rhombohedral ordered Ge1.5Si1.5N4 [R-3m], +2.4% uniaxial deformation along [1-100] / PET-OMat-S (machine-learned potential) / volume 9.5 Å³/atom
orthorhombic potassium yttrium cobalt oxide KYCoO3 [Imm2] / PBEsol / density 5.136 g/cm³ / mean distance to the nearest neighbour 2.022 Å / lattice constant a 3.440 Å / lattice constant b 3.727 Å / lattice constant c 11.85 Å / mean distance from the Co site to its 4 nearest neighbours 1.884 Å
monoclinic Nb6AsP5 [C2], +2% uniaxial deformation along [100] / PBE / volume 16.4 Å³/atom
trigonal lithium indium sulfide [P3m1] / PBE / computed band gap 0.60 eV [experiment: LiInS2 (Pna21): band gap = 3.57 eV (298 K)]
cubic intermetallic WAl2 [Fm-3m], fixed TaAl2 cell / r2SCAN / density of states within about 0.2 eV of the Fermi level 1.061 states/eV per atom / mean Fermi velocity 3.794 10⁵ m/s
trigonal FeNiPBr [P3m1] / PBEsol / volume 14.3 Å³/atom
monoclinic SbNb2VO10 [Pm] / SevenNet-0 (machine-learned potential) / volume 13.8 Å³/atom
hexagonal tungstic oxide [P6/mmm] / PBE / lattice constant a 7.459 Å / lattice constant c 3.834 Å / density 6.251 g/cm³ / mean distance to the nearest neighbour 1.919 Å / shortest distance from W to another atom 1.917 Å [experiment: a = 7.298, c = 3.899 Å (powder, diffraction); WO3 (P21/c): density = 7.16 g/cm³ (crystalline, approximate)]
tetragonal tin lead silicide SnPbSi14 [P-42m] / PET-OMat-S (machine-learned potential) / formation energy 0.13 eV/atom
cubic CABB [Fm-3m], uniaxially strained by -2.25% along [111], zero transverse strain / GLLB-SC / computed smallest direct gap 3.280 eV [experiment: Cs2AgBiBr6 (Fm-3m): smallest direct gap = 2.5 eV (film, optical absorption)]
titanium mononitride, +1% uniaxial deformation along [110] / MEAM (force field) (remark: without LO-TO splitting) / highest zone-center phonon 552 cm-1
tetragonal HfSnSi2O8 [I-4m2], -1.5% uniaxial deformation along [001] / PBEsol / electron effective mass 0.42 m_e